Computed values

Formula	Symmetry	System	observed	Theory	Remark	Result
Dy₂Se₃	Pnma, #62	-	-	a photodiode's simulation (drift-diffusion, with HSE06's gap and AMSET on r²SCAN's bands)	-	photodiode bandwidth 2.92 GHz; bandwidth-efficiency product 2.92 GHz; saturation current density 228.9 A/cm²; quantum efficiency at 355 nm 100 %
ZnO₂	Pa-3, #205	-	ZnO2 (Pa-3): bulk modulus = 174 GPa (nanostructure, compression to 36 GPa at room temperature)	DFT-r2SCAN	-	bulk modulus 164 GPa
CdTi₃N₂	P6₃/mmc, #194	(10-11) surface plane	-	DFT-r2SCAN	-	surface energy 1.8 J/m²
SrLaGaO₄	P2₁2₁2₁, #19	-	-	DFT-r2SCAN	-	volume 15 Å³ per atom
CdIn2SnAs4	I-42m	-	-	HSE06+D3	-	theoretical band gap 0.5 eV
AgZn₂InS₄	I-4, #82	temperature: 600, bands: hse06, carriers: electrons, doping: 19	-	strained cells' levels (r²SCAN, without spin-orbit coupling)	-	electrons' deformation potential 5.0 eV
Ga₂SiTe	P-4m2, #115	-	-	DD-r²SCANH with spin-orbit coupling	-	theoretical band gap 0.7 eV
Hf₂Sn	Pnma, #62	-	-	r²SCAN+rVV10	-	ratio of the second-greatest to the greatest of the three principal plasma energies 0.84; share of sunlight that a flat surface absorbs 45 %; transmittance of daylight through a film 10 nm thick 21 %; plasmonic quality −ε1/ε2 at 633 nm 0.00; reflectance at 633 nm 53 %; contrast of the reflectance between polarisations at 633 nm 7 points
full-Heusler MgPd₂Sb	-	-	-	DFT-PBEsol	-	bulk modulus 123 GPa
LaPd₃Se₄	Pm-3n, #223	-	-	DFT-r2SCAN	-	shear modulus 28 GPa; Young's modulus 75 GPa
NaBa₄Al₂B₈O₁₈Br₃	P4₂nm, #102	-	-	r²SCAN0	-	theoretical least direct gap 6.00 eV; density 4.06 g/cm³; energy above competing phases -15 meV/atom
HfCrB₄	Cmmm, #65	-	-	DFT-PBEsol	-	shear modulus 226 GPa; Young's modulus 531 GPa
Rb₄PbP₂Se₈	Ibam, #72	(141) surface plane	-	r²SCAN+rVV10	perhaps lowered by a distortion	surface energy 0.3 J/m²
Zn₃MnS₄	P3m1, #156	-	-	r²SCAN+rVV10	-	volume 20 Å³ per atom
Pd3Sn2Sb	Cmcm	-	-	r²SCAN+rVV10	-	shear modulus 32 GPa; Young's modulus 87 GPa
Dy₂BC	C2/m, #12	(60-1) surface plane	-	DFT-r2SCAN	-	surface energy 1.5 J/m²